Relaxed structures from a DFT study of interstitial Fe in SnO2 (P42/mnm)

They can include metastable forms and reference structures, such as a clean host or a free molecule. Learned potentials proposed many of the starting structures, and made any amorphous part.

A periodic cell (FeO48Sn24, charge +3, net moment 5 μB), relaxed in HSE06 with forces of up to 0.19 eV/Å left:
73
Lattice="9.5187 0 0 0 9.5187 0 0 0 9.6027" pbc="T T T"
O 1.59 1.328 0.168
O 3.176 8.215 0.167
Fe 2.383 0.013 1.588
O 8.599 0.949 1.588
O 3.954 1.051 1.588
Sn 7.134 2.413 1.588
Sn 2.443 2.719 1.588
O 5.654 3.816 1.588
O 0.897 3.936 1.588
O 3.869 5.609 1.588
O 8.63 5.728 1.588
Sn 2.322 6.825 1.588
Sn 7.15 7.131 1.588
O 0.811 8.494 1.588
O 5.685 8.595 1.588
O 1.589 1.329 3.009
O 3.175 8.216 3.009
Sn 9.38 0.029 3.228
O 6.282 1.457 3.204
O 8.032 3.328 3.186
O 3.307 3.372 3.245
Sn 4.834 4.773 3.222
Sn 9.45 4.771 3.222
O 1.458 6.173 3.245
O 6.252 6.217 3.186
O 8.002 8.087 3.203
Sn 4.903 9.516 3.228
O 3.866 0.921 4.752
O 8.631 0.998 4.814
Sn 2.404 2.358 4.793
Sn 7.134 2.425 4.814
O 0.902 3.762 4.756
O 5.658 3.848 4.82
O 8.626 5.696 4.819
O 3.863 5.782 4.755
Sn 7.15 7.12 4.814
Sn 2.361 7.186 4.793
O 5.653 8.546 4.814
O 0.9 8.624 4.753
Sn 0.01 0.008 6.39
Sn 4.756 0.018 6.389
O 1.515 1.419 6.389
O 6.226 1.452 6.39
O 3.28 3.33 6.389
O 8.059 3.338 6.39
Sn 0.049 4.729 6.39
Sn 4.716 4.816 6.389
O 1.485 6.214 6.39
O 6.225 6.207 6.39
O 3.25 8.126 6.39
O 8.058 8.092 6.389
O 3.866 0.92 8.027
O 8.631 0.998 7.966
Sn 2.404 2.358 7.986
Sn 7.134 2.425 7.965
O 0.902 3.762 8.024
O 5.658 3.848 7.96
O 8.626 5.696 7.96
O 3.863 5.782 8.023
Sn 7.15 7.119 7.965
Sn 2.361 7.186 7.987
O 5.653 8.546 7.965
O 0.9 8.623 8.027
O 3.307 3.371 9.534
O 1.458 6.173 9.534
Sn 9.381 0.028 9.551
O 6.282 1.458 9.576
O 8.032 3.327 9.593
Sn 4.834 4.773 9.557
Sn 9.45 4.771 9.557
O 6.252 6.217 9.593
O 8.002 8.087 9.576
Sn 4.904 9.516 9.551

A periodic cell (FeO48Sn24, charge +2, net moment 4 μB), relaxed in DD-RSH-CAM:
73
Lattice="9.5187 0 0 0 9.5187 0 0 0 9.6027" pbc="T T T"
O 1.538 1.397 0.098
O 3.228 8.146 0.098
Fe 2.383 0.013 1.588
O 8.594 0.949 1.588
O 3.991 1.045 1.588
Sn 7.139 2.414 1.588
Sn 2.413 2.659 1.588
O 5.663 3.825 1.588
O 0.899 3.928 1.589
O 3.866 5.617 1.588
O 8.621 5.719 1.588
Sn 2.352 6.885 1.588
Sn 7.145 7.131 1.588
O 0.774 8.499 1.589
O 5.69 8.595 1.588
O 1.538 1.398 3.078
O 3.228 8.147 3.078
Sn 4.886 0.006 3.221
Sn 9.397 0.02 3.221
O 6.288 1.458 3.205
O 8.039 3.331 3.189
O 3.296 3.362 3.226
Sn 4.814 4.77 3.216
Sn 9.47 4.774 3.216
O 1.47 6.182 3.226
O 6.245 6.214 3.189
O 7.996 8.086 3.204
O 3.87 0.93 4.76
O 8.618 0.973 4.811
Sn 2.387 2.362 4.789
Sn 7.143 2.42 4.81
O 0.903 3.797 4.771
O 5.664 3.846 4.808
O 3.861 5.748 4.771
O 8.62 5.698 4.808
Sn 7.141 7.124 4.81
Sn 2.378 7.182 4.789
O 0.895 8.614 4.76
O 5.665 8.572 4.811
Sn 0.01 -0.001 6.39
Sn 4.755 0.026 6.389
O 1.499 1.428 6.389
O 6.229 1.466 6.39
O 3.28 3.315 6.389
O 8.059 3.336 6.39
Sn 0.04 4.754 6.39
Sn 4.725 4.791 6.389
O 1.485 6.23 6.389
O 6.225 6.208 6.389
O 3.266 8.116 6.389
O 8.055 8.079 6.389
O 3.87 0.93 8.019
O 8.618 0.973 7.968
Sn 2.388 2.362 7.99
Sn 7.144 2.42 7.97
O 0.904 3.796 8.008
O 5.664 3.846 7.971
O 3.862 5.748 8.008
O 8.62 5.698 7.971
Sn 7.141 7.124 7.969
Sn 2.378 7.182 7.99
O 0.895 8.614 8.02
O 5.665 8.572 7.968
Sn 4.886 0.005 9.558
Sn 9.397 0.02 9.558
O 6.288 1.458 9.575
O 8.039 3.331 9.591
O 3.296 3.362 9.553
Sn 4.814 4.77 9.563
Sn 9.47 4.774 9.563
O 1.47 6.182 9.553
O 6.245 6.213 9.591
O 7.996 8.086 9.575

A periodic cell (FeO48Sn24, charge +1, net moment 1 μB), relaxed in DD-RSH-CAM:
73
Lattice="9.5187 0 0 0 9.5187 0 0 0 9.6027" pbc="T T T"
Fe 2.391 0.003 0
Sn 9.268 0.059 0.001
O 6.294 1.484 0
O 3.325 3.314 0
O 8.095 3.283 0
Sn 4.787 4.767 0
Sn 9.513 4.758 0
O 1.456 6.211 0
O 6.205 6.242 0
O 3.441 7.92 0.002
O 8.006 8.041 0
Sn 5.032 9.466 -0.001
O 3.721 0.814 1.454
O 1.06 8.71 1.45
Sn 7.149 2.435 1.627
Sn 2.389 2.489 1.621
O 0.938 3.898 1.617
O 5.707 3.864 1.599
O 3.843 5.626 1.619
O 8.593 5.66 1.601
Sn 2.392 7.033 1.623
Sn 7.152 7.089 1.627
O 5.748 8.605 1.648
O 8.552 0.918 1.651
Sn 0.044 0.014 3.2
O 1.469 1.49 3.177
O 6.158 1.485 3.178
O 3.354 3.279 3.213
O 8.073 3.286 3.224
Sn 4.796 4.761 3.221
Sn 9.505 4.763 3.221
O 1.427 6.245 3.216
O 6.227 6.238 3.224
O 3.312 8.034 3.178
O 8.142 8.039 3.178
Sn 4.736 9.512 3.199
O 3.807 0.889 4.802
O 8.599 0.899 4.803
Sn 7.126 2.345 4.801
Sn 2.384 2.382 4.801
O 5.711 3.84 4.801
O 0.948 3.856 4.801
O 3.833 5.669 4.803
O 8.589 5.685 4.802
Sn 2.398 7.143 4.802
Sn 7.174 7.18 4.801
O 0.975 8.636 4.801
O 5.702 8.626 4.8
Sn 0.045 0.013 6.404
O 1.469 1.491 6.425
O 6.158 1.486 6.425
O 3.355 3.28 6.387
O 8.073 3.287 6.379
Sn 4.796 4.762 6.382
Sn 9.505 4.764 6.381
O 1.427 6.246 6.39
O 6.227 6.239 6.379
O 3.312 8.035 6.426
O 8.142 8.04 6.425
Sn 4.737 9.511 6.402
O 8.552 0.92 7.955
Sn 7.149 2.436 7.976
Sn 2.39 2.492 7.979
O 0.938 3.9 7.984
O 5.707 3.865 8.002
O 3.843 5.627 7.986
O 8.593 5.661 8.004
Sn 2.393 7.036 7.981
Sn 7.152 7.09 7.976
O 5.749 8.607 7.952
O 1.061 8.712 8.149
O 3.722 0.815 8.152
O 1.34 1.605 9.601

A periodic cell (FeO48Sn24, charge +1, net moment 3 μB), relaxed in DD-RSH-CAM:
73
Lattice="9.5187 0 0 0 9.5187 0 0 0 9.6027" pbc="T T T"
Fe 2.391 0.003 0
Sn 9.257 0.038 0
O 6.313 1.485 0
O 1.358 1.611 -0.001
O 3.325 3.321 0.001
O 8.093 3.293 0
Sn 4.793 4.766 0
Sn 9.508 4.759 0
O 1.456 6.204 0
O 6.207 6.232 0
O 3.424 7.914 0.001
O 7.987 8.04 0
Sn 5.043 9.487 0
O 3.779 0.856 1.494
O 1.002 8.669 1.49
O 8.561 0.925 1.646
Sn 7.154 2.435 1.629
Sn 2.402 2.508 1.635
O 0.939 3.901 1.617
O 5.704 3.857 1.601
O 3.843 5.624 1.619
O 8.596 5.667 1.602
Sn 2.38 7.015 1.636
Sn 7.146 7.09 1.629
O 5.739 8.599 1.644
Sn 0.043 0.005 3.202
Sn 4.738 0.001 3.202
O 1.477 1.485 3.171
O 6.177 1.479 3.183
O 3.348 3.296 3.227
O 8.072 3.294 3.223
Sn 4.799 4.761 3.223
Sn 9.501 4.764 3.223
O 1.433 6.229 3.228
O 6.229 6.231 3.224
O 3.304 8.039 3.171
O 8.124 8.046 3.182
O 3.807 0.896 4.803
O 8.609 0.905 4.803
Sn 7.131 2.343 4.802
Sn 2.375 2.377 4.801
O 0.932 3.843 4.8
O 5.713 3.838 4.801
O 3.849 5.682 4.803
O 8.587 5.687 4.802
Sn 2.406 7.149 4.801
Sn 7.17 7.183 4.801
O 0.975 8.63 4.8
O 5.691 8.62 4.8
Sn 0.044 0.005 6.401
Sn 4.738 0.001 6.401
O 1.477 1.486 6.431
O 6.177 1.479 6.421
O 3.348 3.296 6.375
O 8.072 3.294 6.379
Sn 4.799 4.761 6.38
Sn 9.501 4.764 6.38
O 1.434 6.229 6.376
O 6.229 6.231 6.379
O 3.305 8.04 6.432
O 8.123 8.046 6.42
O 8.561 0.926 7.959
Sn 7.154 2.435 7.974
Sn 2.402 2.51 7.967
O 0.939 3.902 7.984
O 5.704 3.858 8.001
O 3.842 5.624 7.986
O 8.596 5.668 8.002
Sn 2.38 7.017 7.967
Sn 7.146 7.09 7.973
O 5.739 8.6 7.957
O 3.779 0.856 8.113
O 1.003 8.669 8.109

A periodic cell (FeO48Sn24, charge +3, net moment 1 μB), relaxed in DD-RSH-CAM:
73
Lattice="9.5187 0 0 0 9.5187 0 0 0 9.6027" pbc="T T T"
Fe 2.377 0.006 0
Sn 9.227 0.055 0
O 1.381 1.538 0
O 6.291 1.488 0
O 3.301 3.317 0
O 8.083 3.279 0
Sn 4.782 4.766 0
Sn 9.491 4.765 0.001
O 1.454 6.214 0
O 6.19 6.251 0
O 3.373 7.992 0
O 7.982 8.042 0
Sn 5.046 9.476 0
O 3.634 0.763 1.375
O 1.121 8.768 1.375
O 8.553 0.923 1.65
Sn 7.135 2.447 1.629
Sn 2.38 2.512 1.632
O 0.918 3.892 1.61
O 5.689 3.87 1.601
O 3.837 5.639 1.609
O 8.584 5.661 1.6
Sn 2.374 7.019 1.632
Sn 7.138 7.084 1.629
O 5.72 8.608 1.65
Sn 0.023 0.046 3.215
O 1.466 1.492 3.175
O 6.125 1.48 3.164
O 3.353 3.275 3.213
O 8.048 3.281 3.228
Sn 4.786 4.776 3.223
Sn 9.487 4.755 3.222
O 6.225 6.25 3.227
O 1.402 6.255 3.213
O 3.288 8.038 3.175
O 8.148 8.05 3.164
Sn 4.73 9.485 3.215
O 3.793 0.876 4.802
O 8.572 0.916 4.802
Sn 7.085 2.346 4.802
Sn 2.378 2.387 4.801
O 5.688 3.848 4.802
O 0.934 3.854 4.801
O 3.82 5.676 4.801
O 8.585 5.683 4.801
Sn 2.376 7.143 4.801
Sn 7.187 7.184 4.801
O 5.701 8.615 4.801
O 0.961 8.655 4.801
Sn 0.024 0.045 6.388
O 1.466 1.493 6.427
O 6.125 1.48 6.439
O 3.353 3.275 6.39
O 8.048 3.281 6.376
Sn 4.786 4.775 6.381
Sn 9.487 4.755 6.38
O 6.225 6.249 6.375
O 1.402 6.255 6.39
O 3.288 8.038 6.428
O 8.148 8.05 6.439
Sn 4.731 9.485 6.388
O 8.553 0.923 7.953
Sn 7.135 2.446 7.974
Sn 2.38 2.512 7.971
O 0.917 3.892 7.994
O 5.689 3.869 8.003
O 3.836 5.639 7.993
O 8.584 5.66 8.002
Sn 2.374 7.019 7.97
Sn 7.138 7.084 7.973
O 5.72 8.608 7.953
O 3.633 0.763 8.228
O 1.12 8.767 8.227

A periodic cell (FeO48Sn24, charge +3, net moment 5 μB), relaxed in DD-RSH-CAM:
73
Lattice="9.5187 0 0 0 9.5187 0 0 0 9.6027" pbc="T T T"
Fe 2.377 0.006 0
Sn 9.184 0.061 0
O 6.317 1.481 0
O 1.357 1.581 0
O 3.302 3.318 0
O 8.081 3.288 0
Sn 4.784 4.767 0
Sn 9.489 4.764 0
O 1.452 6.212 0
O 6.191 6.243 0
O 3.397 7.949 0
O 7.956 8.049 0
Sn 5.089 9.469 0
O 3.688 0.789 1.407
O 1.066 8.742 1.408
Sn 2.383 2.532 1.639
Sn 7.136 2.453 1.634
O 0.92 3.905 1.615
O 5.685 3.864 1.601
O 3.834 5.626 1.615
O 8.588 5.666 1.6
Sn 2.372 6.999 1.639
Sn 7.137 7.077 1.634
O 8.548 0.932 1.654
O 5.725 8.599 1.655
Sn 0.028 0.03 3.209
O 1.473 1.488 3.165
O 6.136 1.48 3.168
O 3.347 3.284 3.222
O 8.049 3.289 3.229
Sn 4.789 4.77 3.227
Sn 9.483 4.761 3.227
O 1.407 6.247 3.222
O 6.224 6.242 3.229
O 3.281 8.043 3.165
O 8.137 8.05 3.168
Sn 4.726 9.501 3.209
O 3.791 0.881 4.801
O 8.587 0.913 4.801
Sn 7.094 2.34 4.801
Sn 2.37 2.381 4.801
O 0.927 3.847 4.802
O 5.691 3.84 4.801
O 3.827 5.683 4.801
O 8.582 5.69 4.801
Sn 2.384 7.15 4.801
Sn 7.178 7.19 4.801
O 0.964 8.649 4.801
O 5.686 8.617 4.801
Sn 0.028 0.03 6.393
O 1.473 1.488 6.438
O 6.136 1.48 6.435
O 3.347 3.284 6.381
O 8.049 3.289 6.374
Sn 4.789 4.77 6.376
Sn 9.484 4.761 6.376
O 1.408 6.247 6.381
O 6.224 6.242 6.374
O 3.281 8.043 6.438
O 8.137 8.05 6.435
Sn 4.726 9.501 6.394
O 8.548 0.931 7.948
O 5.725 8.599 7.949
Sn 2.383 2.532 7.964
Sn 7.136 2.453 7.969
O 0.92 3.905 7.988
O 5.685 3.864 8.003
O 3.835 5.626 7.988
O 8.588 5.666 8.002
Sn 2.371 6.999 7.964
Sn 7.137 7.077 7.969
O 3.688 0.789 8.195
O 1.067 8.742 8.196

A periodic cell (FeO48Sn24, charge +3, net moment 3 μB), relaxed in DD-RSH-CAM with forces of up to 0.18 eV/Å left:
73
Lattice="9.5187 0 0 0 9.5187 0 0 0 9.6027" pbc="T T T"
O 1.599 1.307 0.181
O 3.169 8.234 0.178
Fe 2.383 0.013 1.588
O 8.595 0.939 1.588
O 3.893 1.002 1.588
Sn 7.137 2.418 1.589
Sn 2.425 2.694 1.589
O 5.651 3.82 1.588
O 0.898 3.932 1.589
O 3.867 5.613 1.588
O 8.633 5.724 1.588
Sn 2.34 6.85 1.587
Sn 7.147 7.127 1.588
O 0.872 8.543 1.588
O 5.689 8.605 1.589
O 1.597 1.311 2.998
O 3.167 8.237 2.995
Sn 4.897 0 3.227
Sn 9.387 0.027 3.227
O 6.272 1.463 3.197
O 8.032 3.328 3.188
O 3.299 3.36 3.233
Sn 4.824 4.775 3.219
Sn 9.46 4.769 3.22
O 1.466 6.185 3.232
O 6.252 6.217 3.188
O 8.012 8.082 3.197
O 3.873 0.922 4.758
O 8.624 0.988 4.807
Sn 2.412 2.361 4.795
Sn 7.131 2.425 4.813
O 0.906 3.767 4.758
O 5.657 3.855 4.813
O 8.628 5.689 4.813
O 3.859 5.778 4.757
Sn 7.153 7.12 4.812
Sn 2.352 7.183 4.795
O 0.892 8.623 4.758
O 5.659 8.556 4.807
Sn 0.007 0.011 6.39
Sn 4.758 0.014 6.389
O 1.514 1.427 6.39
O 6.227 1.457 6.39
O 3.286 3.329 6.389
O 8.055 3.332 6.39
Sn 0.044 4.729 6.39
Sn 4.721 4.815 6.389
O 1.48 6.215 6.389
O 6.23 6.212 6.39
O 3.251 8.117 6.389
O 8.057 8.087 6.39
O 3.873 0.921 8.021
O 8.625 0.988 7.972
Sn 2.413 2.361 7.984
Sn 7.131 2.425 7.967
O 0.906 3.766 8.023
O 5.656 3.855 7.966
O 8.627 5.689 7.966
O 3.859 5.777 8.021
Sn 7.153 7.119 7.967
Sn 2.353 7.183 7.983
O 0.892 8.622 8.022
O 5.66 8.556 7.972
O 3.299 3.359 9.547
O 1.466 6.184 9.546
Sn 9.387 0.026 9.552
O 6.272 1.463 9.583
O 8.032 3.327 9.592
Sn 4.824 4.775 9.56
Sn 9.46 4.769 9.56
O 6.252 6.217 9.592
O 8.012 8.082 9.583
Sn 4.897 9.517 9.552

A periodic cell (FeO48Sn24, charge +3, net moment 5 μB), relaxed in DD-RSH-CAM:
73
Lattice="9.5187 0 0 0 9.5187 0 0 0 9.6027" pbc="T T T"
O 1.599 1.324 0.179
O 3.167 8.219 0.179
Fe 2.383 0.013 1.588
O 8.591 0.938 1.588
O 3.954 1.034 1.588
Sn 7.14 2.419 1.588
Sn 2.437 2.724 1.588
O 5.664 3.828 1.588
O 0.906 3.95 1.589
O 3.859 5.594 1.588
O 8.62 5.716 1.588
Sn 2.328 6.821 1.588
Sn 7.144 7.126 1.588
O 0.811 8.51 1.589
O 5.693 8.607 1.588
O 1.598 1.325 2.998
O 3.167 8.22 2.997
Sn 4.908 0.007 3.228
Sn 9.376 0.019 3.228
O 6.281 1.47 3.202
O 8.042 3.321 3.188
O 3.308 3.361 3.242
Sn 4.83 4.773 3.221
Sn 9.454 4.771 3.222
O 1.457 6.183 3.242
O 6.242 6.224 3.188
O 8.003 8.074 3.202
O 3.865 0.918 4.754
O 8.623 0.983 4.81
Sn 2.408 2.362 4.798
Sn 7.137 2.425 4.814
O 0.908 3.772 4.757
O 5.665 3.859 4.816
O 8.619 5.685 4.816
O 3.857 5.773 4.756
Sn 7.147 7.12 4.814
Sn 2.357 7.182 4.798
O 0.9 8.627 4.754
O 5.66 8.561 4.81
Sn 0.008 0.007 6.39
Sn 4.757 0.019 6.389
O 1.509 1.427 6.39
O 6.224 1.463 6.39
O 3.29 3.323 6.389
O 8.065 3.326 6.39
Sn 0.047 4.73 6.39
Sn 4.718 4.814 6.389
O 1.475 6.221 6.39
O 6.219 6.218 6.389
O 3.256 8.117 6.389
O 8.06 8.082 6.39
O 3.865 0.918 8.025
O 8.623 0.983 7.969
Sn 2.408 2.362 7.981
Sn 7.137 2.425 7.965
O 0.908 3.771 8.023
O 5.665 3.859 7.963
O 8.619 5.685 7.963
O 3.857 5.773 8.022
Sn 7.147 7.12 7.965
Sn 2.357 7.182 7.982
O 0.9 8.627 8.025
O 5.66 8.561 7.969
O 3.308 3.361 9.537
O 1.457 6.183 9.537
Sn 4.908 0.007 9.551
Sn 9.376 0.019 9.551
O 6.281 1.47 9.577
O 8.042 3.321 9.591
Sn 4.83 4.773 9.557
Sn 9.454 4.771 9.558
O 6.242 6.224 9.591
O 8.003 8.074 9.577

A periodic cell (FeO48Sn24, charge +4, net moment 2 μB), relaxed in DD-RSH-CAM:
73
Lattice="9.5187 0 0 0 9.5187 0 0 0 9.6027" pbc="T T T"
Fe 2.377 0.006 0
Sn 9.204 0.053 0
O 1.39 1.504 0
O 6.292 1.488 0
O 3.292 3.315 0
O 8.088 3.269 0
Sn 4.79 4.762 0
Sn 9.483 4.769 0
O 1.462 6.216 0
O 6.185 6.261 0
O 3.364 8.026 0
O 7.981 8.043 0
Sn 5.069 9.478 0
O 3.568 0.746 1.304
O 1.186 8.784 1.304
O 8.56 0.921 1.648
Sn 2.376 2.537 1.641
Sn 7.129 2.452 1.63
O 0.914 3.893 1.605
O 5.688 3.873 1.601
O 3.84 5.639 1.605
O 8.584 5.658 1.601
Sn 2.378 6.994 1.641
Sn 7.143 7.078 1.629
O 5.712 8.609 1.648
Sn -0.001 0.079 3.235
O 1.468 1.492 3.17
O 6.112 1.473 3.158
O 3.362 3.269 3.213
O 8.044 3.274 3.227
Sn 9.483 4.748 3.223
Sn 4.79 4.783 3.223
O 1.392 6.262 3.213
O 6.229 6.257 3.227
O 3.286 8.039 3.17
O 8.161 8.057 3.158
Sn 4.755 9.452 3.236
O 3.802 0.854 4.802
O 8.546 0.933 4.802
Sn 2.39 2.38 4.801
Sn 7.062 2.363 4.801
O 0.939 3.847 4.802
O 5.683 3.858 4.801
O 3.815 5.684 4.801
O 8.59 5.672 4.801
Sn 2.364 7.15 4.801
Sn 7.211 7.168 4.801
O 5.727 8.598 4.801
O 0.952 8.677 4.801
Sn 0 0.079 6.367
O 1.468 1.492 6.433
O 6.112 1.474 6.445
O 3.362 3.269 6.39
O 8.044 3.274 6.376
Sn 9.483 4.748 6.38
Sn 4.79 4.782 6.38
O 1.393 6.262 6.39
O 6.229 6.256 6.376
O 3.286 8.039 6.433
O 8.161 8.057 6.444
Sn 4.755 9.452 6.367
O 8.561 0.921 7.955
Sn 2.376 2.536 7.962
Sn 7.129 2.452 7.973
O 0.914 3.892 7.998
O 5.689 3.873 8.002
O 3.84 5.638 7.997
O 8.584 5.658 8.002
Sn 2.379 6.994 7.962
Sn 7.144 7.078 7.973
O 5.712 8.61 7.955
O 3.568 0.746 8.299
O 1.186 8.784 8.299

A periodic cell (FeO48Sn24, charge +4, net moment 4 μB), relaxed in DD-RSH-CAM:
73
Lattice="9.5187 0 0 0 9.5187 0 0 0 9.6027" pbc="T T T"
Fe 2.377 0.006 0
Sn 9.163 0.03 0.001
O 1.395 1.501 -0.001
O 6.318 1.504 0
O 3.292 3.311 0
O 8.085 3.288 0
Sn 4.786 4.765 0
Sn 9.487 4.765 0
O 1.462 6.219 0
O 6.188 6.243 0
O 3.359 8.029 0.001
O 7.955 8.027 0
Sn 5.109 9.501 0
O 3.645 0.784 1.363
O 1.107 8.746 1.366
O 8.563 0.933 1.645
Sn 7.137 2.465 1.635
O 0.92 3.886 1.605
O 5.677 3.871 1.603
O 3.834 5.645 1.604
O 8.595 5.66 1.603
Sn 7.135 7.066 1.635
O 5.709 8.598 1.644
Sn 2.406 2.551 1.661
Sn 2.346 6.981 1.661
Sn 0.013 0.057 3.223
O 1.483 1.488 3.159
O 6.125 1.474 3.155
O 3.363 3.288 3.232
O 8.046 3.279 3.232
Sn 9.48 4.745 3.229
Sn 4.793 4.786 3.229
O 1.391 6.244 3.233
O 6.226 6.252 3.232
O 3.271 8.043 3.16
O 8.147 8.056 3.155
Sn 4.742 9.472 3.224
O 3.798 0.865 4.801
O 8.568 0.929 4.801
Sn 7.065 2.345 4.801
Sn 2.38 2.373 4.801
O 0.931 3.835 4.801
O 5.691 3.855 4.801
O 3.823 5.695 4.801
O 8.582 5.676 4.801
Sn 2.374 7.158 4.802
Sn 7.208 7.185 4.801
O 5.705 8.602 4.802
O 0.957 8.666 4.802
Sn 0.012 0.058 6.379
O 1.483 1.487 6.443
O 6.126 1.474 6.447
O 3.363 3.287 6.37
O 8.047 3.278 6.371
Sn 9.48 4.744 6.373
Sn 4.793 4.786 6.373
O 1.392 6.243 6.371
O 6.227 6.252 6.371
O 3.271 8.043 6.443
O 8.148 8.056 6.448
Sn 4.741 9.473 6.38
Sn 2.408 2.55 7.941
Sn 2.348 6.98 7.942
O 8.564 0.933 7.959
Sn 7.138 2.465 7.968
O 0.92 3.886 7.998
O 5.677 3.871 8
O 3.834 5.644 7.998
O 8.595 5.66 8
Sn 7.135 7.065 7.968
O 5.71 8.597 7.958
O 3.647 0.784 8.237
O 1.109 8.747 8.239
